Computed values

According to SCAN, MoRuV2 (Fm-3m, #225) (at 6 gigapascals) has a volume per atom of 13 Å³ per atom.

According to rigid-ion Morse (force field), ZnO (F-43m) has a volume per atom of 12 Å³ per atom. Measurements on ZnO (P63mc) find a volume of 11.90 Å³/atom (293 K, diffraction).